With PBE, we obtain for 3R-MoSSe [R3m] (remark: doubtful: it includes the strain energy of another functional's geometry) an enthalpy of formation of -0.8 eV per atom. Calculations on V₂Se₅ [I4/mmm] (at 4 GPa) with r2SCAN yield a volume per atom of 31 Å^3/atom. Calculations on w-BN [P63mc] with PBEsol yield a calculated min. direct gap of 8.169 eV. When BN (hexagonal (h-BN), P63/mmc) is measured, the smallest direct gap is 6.45 eV (film, doped, 300 K, photocurrent excitation spectroscopy). Calculations on GeSi₂C₃ [P3m1] with rev-vdW-DF2 yield an a of 2.776 Å, a lattice constant c of 10.41 Å, a mass density of 3.941 g/cm^3 and a mean nearest-neighbour distance of 1.834 Å. Calculations on SiGe₁₅ [P3m1] with SevenNet-l3i5 (machine-learned potential) yield a volume per atom of 24 Å^3/atom. Calculations on antifluorite lithium selenide [Fm-3m] with PBE+D4 yield a hole effective mass (harmonic mean over directions) of 0.571 m_e, an isotropic shear modulus μ (Hill approximation) of 28.26 GPa, an E_Hill of 67.47 GPa, a C11 of 70.84 GPa and a C12 of 19.68 GPa. With PBEsol, we obtain for BaGa₂H₂ [P-3m1] (-1.5% uniaxial strain along [0001]) a N(E) within ~0.2 eV of EF of 0.051 states/eV per atom, an E_strained − E_unstrained of 0.773 meV/atom and a σ_uniaxial (tensile > 0) of -0.737 GPa. With PBE+D3(BJ), we obtain for Zn₂PBr [P3m1] an enthalpy of formation of -0.4 eV per atom.